First-principles data

GGA-PBEsol run on Ba2Sc2O5 (C2/m) finished: lowest optical phonon at the zone centre (negative if imaginary) = 84.18 cm⁻¹, mean electronic relative permittivity = 4.228, long-wavelength refractive index (mean over directions) = 2.056
HSE06+BSE run on CsTiO6Cl (P312) finished: binding energy of the lowest direct exciton = 1.102 eV
MS-PBEl run on Hf2ZrGa3Al6 (Fmmm) finished: volume = 17.3 Å³/atom
r2SCAN meta-GGA run on Ga4AlN2As3 (R3m), +1% biaxial (0001) strain at constant perpendicular cell length finished: mean distance to the nearest neighbour = 2.156 Å, shortest distance from Al to its first shell of neighbours = 1.874 Å, longest distance from Al to its first shell of neighbours = 1.874 Å
GGA-PBEsol run on YInO3 (Pnma) finished: volume = 12.8 Å³/atom [lab value: YInO3 (P63cm): volume = 13.86 Å³/atom (diffraction)]
r2SCAN meta-GGA run on GaB2AlN3As (Pm) finished: volume = 10.3 Å³/atom
r2SCAN+D4 run on 15R-ZnS, biaxial ε∥ = +3%, (0001) plane finished: energy relative to the unstrained cell = 16.85 meV/atom, mean in-plane stress, positive in tension = 4.460 GPa
SCAN run on ZnCd4SSe4 (Imm2) finished: calculated band gap = 1.05 eV
MN15-L run on Ba2HgO2Br2 (C2/m), uniaxial strain ε = +1.2% along [001] finished: calculated smallest direct gap = 4.427 eV
GGA-PBEsol run on In2BP3 (I-4m2), biaxial ε∥ = -3.6%, (001) plane (remark: without LO-TO splitting) finished: highest zone-center phonon = 628 cm-1
HISS run on TiSn (I4/mmm) finished: density of states within about 0.2 eV of the Fermi level = 0.727 states/eV per atom, mean Fermi velocity = 4.209 10⁵ m/s
GGA-PBEsol run on V2CPb (P6_3/mmc) finished: lowest optical phonon at the zone centre (negative if imaginary) = 47.75 cm⁻¹
HSE06 hybrid DFT run on HfZrTa2V4Ge4 (I4mm) finished: bulk modulus = 187 GPa
r2SCAN meta-GGA run on In2B3N2Sb3 (Imm2) finished: density = 6.057 g/cm³, mean distance to the nearest neighbour = 2.143 Å, lattice constant a = 3.261 Å, lattice constant b = 3.303 Å, lattice constant c = 33.36 Å, mean distance from the N site to its 2 nearest neighbours = 1.808 Å
HSE06 hybrid DFT run on In2Al5As5Sb2 (R3m) finished: calculated band gap = 1.19 eV
PBEsol+U run on CdMn2TiO6 (R3), lattice parameters set to CdMn2SnO6 values finished: largest spin moment on one atom = 4.580 μB
HSE06 hybrid DFT run on Ga2Al2Te3SSe2 (P1) finished: calculated band gap = 1.50 eV
PBEsol+DMFT run on Pd3Sn (R-3m) finished: largest lasting moment of a d shell in the paramagnet = 0.000 μB, largest instantaneous moment of a d shell = 0.674 μB, mass enhancement of the quasiparticles = 1.027
HSE06 hybrid DFT run on Ta3NbRh4In2 (Amm2), biaxial ε∥ = +0.8%, (010) plane finished: density of states within about 0.2 eV of the Fermi level = 0.400 states/eV per atom, energy relative to the unstrained cell = 1.886 meV/atom, mean in-plane stress, positive in tension = 2.221 GPa
HSE06 hybrid DFT run on Mg3Pt2AuGa3 (P-62m) finished: volume = 17.5 Å³/atom
GGA-PBEsol run on Sc3HfZr2Ni6 (C2/m), biaxial ε∥ = +2%, (001) plane finished: density of states within about 0.4 eV of the Fermi level = 0.888 states/eV per atom, energy relative to the unstrained cell = 6.125 meV/atom, mean in-plane stress, positive in tension = 2.917 GPa
GGA-PBEsol run on SnSi2Ge3 (I-4m2), uniaxial strain ε = +1% along [001] finished: calculated band gap = 0.16 eV
GGA-PBEsol run on NbCuCo4 (F-43m) finished: volume = 11.6 Å³/atom
r2SCAN meta-GGA run on MgZn3S4 (Amm2) finished: static dielectric constant = 8.0